First-principles data

Q: What does HSE give for vanadium-site Cd in VTaO$_5$ in Pnma (1/4 substitution)?
A: The calculated largest spacing between adjacent energy levels near the Fermi level is 1.977 eV, the calculated ε(lowest unoccupied) − ε(highest occupied) is 1.977 eV, the total magnetic moment per cell is 3 μ_B and the largest local magnetic moment (spin contribution) is 1.121 μ_B.

Task: estimate the optB88-vdW result for vanadium-site Pd in tetragonal VLaO$_4$ in I4$_1$/amd (1/6 substitution).
Answer: calculated largest spacing between adjacent energy levels near the Fermi level 1.130 eV and calculated ε(lowest unoccupied) − ε(highest occupied) 0.504 eV
In the lab, VLaO4 (P21/c) shows an optical gap of 3.4 eV (roughly, from a Tauc plot that assumes an indirect gap, at room temperature, by diffuse reflectance, on a polycrystal).

Q: What does HSE give for neutral interstitial H in MgRbH$_2$F in P4/mmm (40-atom supercell)?
A: The calculated largest spacing between adjacent energy levels near the Fermi level is 3.835 eV and the calculated ε(lowest unoccupied) − ε(highest occupied) is 0.000 eV.

Q: What does PBE0 give for the neutral Si vacancy (site 1 of 2) in ordered Ge$_{0.7}$Si$_{0.3}$ in I$\bar{4}$m2 (50-atom supercell) (remark: doubtful)?
A: The calculated largest spacing between adjacent energy levels near the Fermi level is 0.307 eV, the total magnetic moment per cell is 2 μ_B and the largest local magnetic moment (spin contribution) is 0.135 μ_B.